First-principles data

sinoite (disilicon dinitride oxide), (010) facet, 5.5-Å-thick slab / PBE0@PBE / ionization potential: 7.67 eV
hexagonal Au2InGa2 (P63/mmc), aluminum dopant on an indium site (Al_In), on 1 of 6 sublattice sites / r²SCAN / lattice constant a: 4.189 Å / lattice constant c: 13.06 Å / mean distance from the doped site to its 6 nearest neighbours: 2.701 Å / change in volume per atom: -1.480 %
cubic Cs2GeF6 (cesium hexafluorogermanate) (Fm-3m), (110) facet, 6.5-Å-thick slab / PBE / surface energy: 0.13 J/m2
monoclinic Bi4S3Te3 (010) surface (Cm), 8.4-Å-thick slab / RPBE+D3 (remark: doubtful: it includes the strain energy of another functional's geometry) / surface energy: 0.48 J/m2
trigonal InGaAlP3 (11-20) surface (P3m1), 7.9-Å-thick slab / PBE / electron affinity: 4.10 eV
In3GaP4 (P-43m) / PBE / bulk modulus: 63 GPa
tetragonal ZrGa3 (I4/mmm) / PBE / density of states within about 0.2 eV of the Fermi level: 0.291 states/eV per atom / mean Fermi velocity: 7.187 10⁵ m/s
MgSiN2 (P3m1), (11-20) surface, 10.8 Å film / LDA / theoretical band gap: 1.67 eV [observed: bulk MgSiN2 (wurtzite-type superstructure, orthorhombic, Pna21): band gap 5.6 eV (powder, X-ray absorption and emission spectroscopy)]
CaGa2GeTe (P63mc) / PBE / theoretical band gap: 0.00 eV
Ge2Sc2SeTe4 (Cm), Pb substituting for Sc (next to 2 Se and 4 Te), 1 in 8 / MACE-MPA-0 (machine-learned potential) / substitution energy: 2.16 eV
ZrPtSi2 (Pmn21) / MACE-MPA-0 (machine-learned potential) / bulk modulus: 151 GPa
rhombohedral Bi2S3 (bismuth sulfide) (R-3m), two-dimensional crystal, 1-layer slab / rev-vdW-DF2 / cleavage energy: 0.30 J/m2
IrNi2Au (Pmmm), (110) surface, 8.7 Å film / PBEsol / work function: 5.36 eV
trigonal Pb3S2Se (11-20) surface (P-3m1), 4.2-Å-thick slab / LDA / surface energy: 0.34 J/m2
TiNbCN (R3m), Zr substituting for Ti, 1 in 7 / SevenNet-0 (machine-learned potential) / substitution energy: 0.34 eV
orthorhombic W2Se3Te (Pmn21), two-dimensional crystal, 1-layer slab / HSE06@PBE (remark: doubtful) / electron affinity: 2.92 eV
B2 TiCo (Pm-3m), (110) surface, 6.3 Å film / vdW-DF / magnetic moment: 0.02 μB/atom
orthorhombic TiIrO4 (Cmmm), neutral iridium-site vacancy (V_Ir), supercell of 24 atoms / PBEsol / mean outward shift of the defect site's first shell of neighbours: 0.173 Å / largest shift of a host atom: 0.257 Å
trigonal In2PAs (P3m1) / PBE / theoretical smallest direct gap: 0.149 eV
cubic SnS2 (tin disulfide) (Fd-3m) / HSE06@PBE / theoretical band gap: 2.02 eV [observed: SnS2 (hexagonal, P-3m1): band gap 2.3 eV]
orthorhombic PtNiSi2 (100) surface (Pmn21), 5.3-Å-thick slab / PET-OMat-S (machine-learned potential) / surface energy: 1.46 J/m2
hexagonal CaAgP (10-10) surface (P-62m), 6.0-Å-thick slab / PBEsol / surface energy: 1.16 J/m2
In2SeS (P3m1), sheet, 2 layers / PBE+D3(BJ) / ionization potential: 5.75 eV
cubic LaY3Se4 (Pm-3m) / PBE / density of states within about 0.4 eV of the Fermi level: 0.536 states/eV per atom / shear modulus (Hill average): 28.06 GPa / Young's modulus (Hill average): 75.10 GPa / elastic constant C11: 192.5 GPa / elastic constant C12: 19.89 GPa / elastic constant C44: 10.06 GPa
hexagonal Al4B4N4AsP3 (P-6m2) / PBE+D3(BJ) / volume: 14.3 Å³/atom
2H-tungsten diselenide (P63/mmc), sulfur dopant on a selenium site (S_Se), on 1 of 16 sublattice sites / MACE-MPA-0+D3(BJ) (machine-learned potential) / substitution energy: -0.52 eV
wurtzite aluminum phosphide (P63mc) / r²SCAN / theoretical widest gap near the Fermi level: 2.300 eV / theoretical gap between filled and empty levels: 2.300 eV [observed: AlP (F-43m): band gap 2.5 eV (300 K)]
beta-InGaO3 / PBE / density: 6.014 g/cm³ / mean distance to the nearest neighbour: 1.923 Å / lattice constant a: 13.20 Å / lattice constant b: 3.265 Å / lattice constant c: 6.087 Å / β of the conventional cell: 101.8 °
Ta3AlC2 MAX phase, zirconium dopant on a tantalum site (Zr_Ta) (3-fold site), 16.7% Zr substitution / PBEsol / density of states within about 0.4 eV of the Fermi level: 0.298 states/eV per atom
magnesium metagermanate ilmenite / r²SCAN / formation energy: -2.34 eV/atom [observed: MgGeO3 (phase not stated): formation enthalpy -1208.3 kJ/mol (298 K)]
orthorhombic SnSi2Ge3 (100) surface (Pmn21), 6.2 Å layer with hydrogen surface passivation / HSE06@PBE / ionization potential: 5.10 eV
tetragonal Zn2TeSe (P-4m2) / PBEsol / highest zone-centre vibration of the computed cell: 210.1 cm⁻¹